Q: What does GGA-PBEsol give for Zr2WMo3N6 in P3m1 (+2% biaxial strain in the (11-20) plane)?
A: The volume is 11 Å³ per atom.

Q: What does PBE+D3(BJ) give for triclinic ordered Sn₀.₅Ge₀.₅Se₂ in P1̄?
A: The volume is 24 Å³ per atom.

Q: What does r²SCAN give for rocksalt TiN in Fm3̄m?
A: The volume is 9 Å³ per atom.
Experiment gives TiN (Fm-3m) a volume of 9.49 Å³/atom (diffraction).

Task: estimate the GGA-PBEsol result for rhombohedral ordered Sc₀.₅In₀.₅N in R3̄m (-2% biaxial strain in the (0001) plane).
Answer: volume 12 Å³ per atom

Task: estimate the GGA-PBEsol result for Ga2Al2SbAs3 in Fmm2.
Answer: volume 24 Å³ per atom

Q: What does RPBE give for cubic Ag₂O?
A: The volume is 20 Å³ per atom.
In the lab, Ag2O (Pn-3m) shows a volume of 17.98 Å³/atom (diffraction).

Task: estimate the SevenNet-0 (machine-learned potential) result for trigonal KTlSnF₆ in P3m1.
Answer: volume 17 Å³ per atom

Q: What does GGA-PBE give for Au3Ag2In2Bi3 in C2/m?
A: The volume is 25 Å³ per atom.

Q: What does r²SCAN give for monoclinic Sr₄AlNbO₈ in C2/m?
A: The volume is 14 Å³ per atom.

Task: estimate the optB88-vdW result for tetragonal ordered Hf₀.₅Zr₀.₅N in P4/mmm.
Answer: volume 12 Å³ per atom

Q: What does GGA-PBEsol give for Sc2GaAl2Sb5 in Cm (Cm order with 50% unlike pairs)?
A: The volume is 31 Å³ per atom.

Task: estimate the PBE+D3(BJ) result for hexagonal close-packed Zn (-1% uniaxial strain along [0001]).
Answer: volume 14 Å³ per atom
In experiments on unstrained Zn (P63/mmc), the volume is 15.21 Å³/atom (diffraction).